As measured, LaAlO3 (R-3c) has a band gap of 5.6 eV (single crystal, optical measurement). We ran r²SCAN+D3(BJ)-ATM on rhombohedral LaAlO3 [R-3c] and found that its calculated largest E_g near the Fermi energy is 4.378 eV and its calculated energy gap between occupied and unoccupied states is 4.378 eV.
Measurements on bulk Y2S3 (monoclinic, P21/m) find a band gap of 2.58 eV. We ran r2SCAN on the (010) surface of Y2S3 [Pnma] (3.8 Å film) and found that its calculated electronic band gap is 3.2 eV.
When a (001) slab of magnesium nickel arsenide (MgNi4As2) [P4_2/mnm] (slab thickness = 7.3 Å) is calculated with PBEsol, the calculated electronic band gap is 0.0 eV.
We ran r2SCAN on RhAu4 [I4/m] and found that its electronic density of states near the Fermi level (within about 0.2 eV) is 0.586 states/eV per atom.
We ran optPBE-vdW on the (10-10) surface of Hf2Ni4ZnIn [P-3m1] (10.8 Å film) (remark: doubtful: it includes the strain energy of another functional's geometry) and found that its surface energy per unit area is 2.1 J/m2.
When a substitutional iodine impurity at the sulfur site (site 2 of 3) in ordered Ga0.625Al0.375Se0.625S0.375 [P3m1] (I doping level: 16.7%) is calculated with r2SCAN, the calculated energy gap between occupied and unoccupied states is 0.000 eV.
We ran HSE12 on a neutral niobium vacancy defect (site 3 of 3) in zirconium niobium carbide (ZrNb3C3) [R3m] (28 atoms/cell) and found that its electronic density of states near the Fermi level (within about 0.4 eV) is 0.366 states/eV per atom.
When WRh5 intermetallic [Amm2] is calculated with PBEsol, the heat of formation is -0.2 eV atom⁻¹.
When a (001) slab of cesium mercury bromide (Cs2HgBr) [Cmcm] (slab thickness = 10.3 Å) is calculated with PBEsol, the electron work function is 1.9 eV.
When barium nickel silicide (BaNiSi2) [P2_1/m] is calculated with HSEsol, the calculated electronic band gap is 0.0 eV.
We ran PBEsol on a neutral vanadium vacancy defect in titanium vanadium oxide (TiVO4) [Pmc2_1] (24-atom supercell, referenced to the pure elements) and found that its formation enthalpy is 6.4 eV.
We ran HSE06 on a (110) slab of hafnium copper carbide (Hf3CuC) [Cmcm] (slab thickness = 9.5 Å) and found that its calculated electronic band gap is 0.0 eV.
When ordered Mg1.5Zn0.5Pt3Si [R3m] is calculated with rev-vdW-DF2 (remark: doubtful: it includes the strain energy of another functional's geometry), the heat of formation is -0.7 eV atom⁻¹.
When a substitutional zinc impurity at the gallium site (site 2 of 8) in ordered GaP0.125As0.875 [Cm] (1 in every 16 substituted) is calculated with N12, the substitutional energy is 0.9 eV.
When Cu substituting for Ru (8-fold site) in Ru2RhCoAl4 [R3m] (1 in 8) is calculated with r2SCAN, the electronic density of states near the Fermi level (within about 0.4 eV) is 0.264 states/eV per atom, the spin polarization P close to the Fermi level is -8.88 % and the maximum local spin moment is 1.141 μ_B.
When Sn substituting for Al in Ti2Fe2RhPtAl2 [P-4m2] (1 in 8) is calculated with MS-B86bl, the electronic density of states near the Fermi level (within about 0.4 eV) is 0.354 states/eV per atom, the spin polarization P close to the Fermi level is 82.68 %, the total magnetic moment per cell is 5 μ_B and the maximum local spin moment is 1.274 μ_B.